First-principles data

When tetragonal Li$_{2}$KAsS$_{4}$ (space group #121) is calculated with r2SCAN, the formation enthalpy is -1.03 eV per atom.
We ran r2SCAN+D3(BJ)-ATM on rhombohedral Au$_{8}$SeF$_{6}$ (space group #148) and found that its formation enthalpy is -0.52 eV per atom.
We ran PBEsol on monoclinic Sn$_{2}$Sc$_{6}$SiTe$_{3}$ (space group #12) (remark: doubtful: it relaxed to a cell whose proportions differ from the given one's by over 8%) and found that its formation enthalpy is -0.94 eV per atom.
We ran RPA@r2SCAN on tetragonal ZrSc$_{2}$ZnN$_{4}$ (space group #82) and found that its formation enthalpy is -1.29 eV per atom.
We ran r2SCAN on orthorhombic IrSiGe (space group #31) and found that its formation enthalpy is -0.33 eV per atom.
We ran HSE06 on tetragonal CdCu$_{2}$I$_{4}$ (space group #121) and found that its formation enthalpy is -0.61 eV per atom.
When tetragonal HfLaMg$_{6}$ (space group #123) is calculated with PET-OMat-S (machine-learned potential), the formation enthalpy is 0.05 eV per atom.
We ran r2SCAN+SOC on tetragonal Ba$_{4}$SiP (space group #123) and found that its formation enthalpy is -0.73 eV per atom.
We ran LDA on chalcopyrite magnesium germanium diarsenide and found that its formation enthalpy is -0.23 eV per atom.
When monoclinic Ga$_{3}$Al$_{2}$Sb$_{2}$As$_{3}$ (space group #8) is calculated with PET-OMAD-S (machine-learned potential), the formation enthalpy is -0.25 eV per atom.
When tetragonal NiFeTi$_{4}$ (space group #123) is calculated with PET-OMat-S (machine-learned potential), the formation enthalpy is -0.28 eV per atom.
When orthorhombic In$_{3}$CoNi$_{2}$ (space group #65) is calculated with MACE-MPA-0 (machine-learned potential), the formation enthalpy is -0.08 eV per atom.
We ran r2SCAN on Y2Pt3AuAl2 (space group P3m1) and found that its formation enthalpy is -1.17 eV per atom.
We ran r2SCAN on orthorhombic Hg$_{2}$CuBSe$_{2}$S$_{2}$ (space group #31) and found that its formation enthalpy is -0.27 eV per atom.
We ran r2SCAN on orthorhombic SnAl$_{2}$Co$_{2}$Si (space group #74) and found that its formation enthalpy is -0.23 eV per atom.
When Ba2SrCaO4 (space group P2/m) is calculated with revTPSS (remark: doubtful: it includes the strain energy of another functional's geometry), the formation enthalpy is -2.67 eV per atom.
We ran r2SCAN on zinc-blende cadmium(II) sulfide (space group #216) and found that its formation enthalpy is -0.83 eV per atom. In experiments on CdS (F-43m), the formation enthalpy is -148 kJ/mol (give or take 0.022, at 298 K, by oxide melt solution calorimetry).
We ran PBEsol on rhombohedral Al$_{5}$InP$_{6}$ (space group #146) and found that its formation enthalpy is -0.51 eV per atom.
We ran SevenNet-0 (machine-learned potential) on monoclinic Ga$_{3}$LuSiGe$_{3}$O$_{14}$ (space group #12) and found that its formation enthalpy is -2.00 eV per atom.
When Mg2SiGe2 (space group Cm) is calculated with PET-OMat-S (machine-learned potential) (remark: doubtful: it relaxed to a cell whose proportions differ from the given one's by over 8%), the formation enthalpy is 0.06 eV per atom.
We ran PBEsol on tetragonal CdCa$_{2}$NSb (space group #123) and found that its formation enthalpy is -0.76 eV per atom.
When Ru3Pt (space group Pm-3m) is calculated with MS-B86bl, the formation enthalpy is 0.03 eV per atom.
We ran rev-vdW-DF2 on tetragonal AgRhTi$_{4}$ (space group #123) and found that its formation enthalpy is -0.34 eV per atom.
We ran rev-vdW-DF2 on monoclinic InLaSe$_{3}$ (space group #11) and found that its formation enthalpy is -1.21 eV per atom.